Comparing methods with experiment: volume

### LiBaBO3 (P21/c)
| source | value | notes |
|---|---|---|
| r2SCAN | 12.6 Å³/atom | calculated |
| the RPA on the volume (on r²SCAN's orbitals) | 12.52 Å³/atom | calculated |
| expt. | 12.03 Å³/atom | diffraction |
| expt. | 12.51 Å³/atom | diffraction |

### CsKMo3O10 (P-1)
| source | value | notes |
|---|---|---|
| r2SCAN | 16.95 Å³/atom | calculated |
| expt. | 16.22 Å³/atom | 293 K, diffraction |

### Sm3Ru2Ge2 (Pbcm)
| source | value | notes |
|---|---|---|
| r2SCAN | 21.48 Å³/atom | calculated |
| expt. | 21.26 Å³/atom | diffraction |

### Sr3B2S6 (C2/c)
| source | value | notes |
|---|---|---|
| r²SCANh | 23.4 Å³/atom | calculated |
| r2SCAN | 23.44 Å³/atom | calculated |
| HSE06 | 23.55 Å³/atom | calculated |
| expt. | 23.05 Å³/atom | diffraction |

### C4H6HgN8S2 (P21/c)
| source | value | notes |
|---|---|---|
| r²SCAN+rVV10 | 11.53 Å³/atom | calculated |
| expt. | 12.20 Å³/atom | 293 K, diffraction |

### K2Te3 (Pnma)
| source | value | notes |
|---|---|---|
| PBEsol | 36.11 Å³/atom | calculated |
| PBE | 39.47 Å³/atom | calculated |
| LDA | 35.08 Å³/atom | calculated |
| expt. | 37.70 Å³/atom | diffraction |
| expt. | 38.32 Å³/atom | diffraction |

### C4H10I3NOPb (P212121)
| source | value | notes |
|---|---|---|
| r²SCAN+rVV10 | 14.5 Å³/atom | calculated |
| expt. | 14.70 Å³/atom | 100 K, diffraction |

### C6H6CuN2O4 (C2/c)
| source | value | notes |
|---|---|---|
| r²SCAN+rVV10 | 9.48 Å³/atom | calculated |
| expt. | 9.49 Å³/atom | 20 K, diffraction |
| expt. | 10.01 Å³/atom | 295 K, diffraction |
| expt. | 10.12 Å³/atom | 295 K, diffraction |

### Na2SnGe2O6(OH)2 (P-1)
| source | value | notes |
|---|---|---|
| r2SCAN | 11.74 Å³/atom | calculated |
| expt. | 11.45 Å³/atom | diffraction |

### L12 VIr3
| source | value | notes |
|---|---|---|
| LDA | 13.37 Å³/atom | calculated |
| PBEsol | 13.66 Å³/atom | calculated |
| HSE06 | 13.61 Å³/atom | calculated |
| expt. | 13.85 Å³/atom | diffraction |
| expt. | 13.83 Å³/atom | diffraction |

### C2H6AlBr3Te (Pbcm)
| source | value | notes |
|---|---|---|
| r²SCAN+rVV10 | 17.63 Å³/atom | calculated |
| expt. | 18.13 Å³/atom | 100 K, diffraction |

### AgSbF6 (Ia-3)
| source | value | notes |
|---|---|---|
| r2SCAN | 14.35 Å³/atom | calculated |
| expt. | 14.70 Å³/atom | diffraction |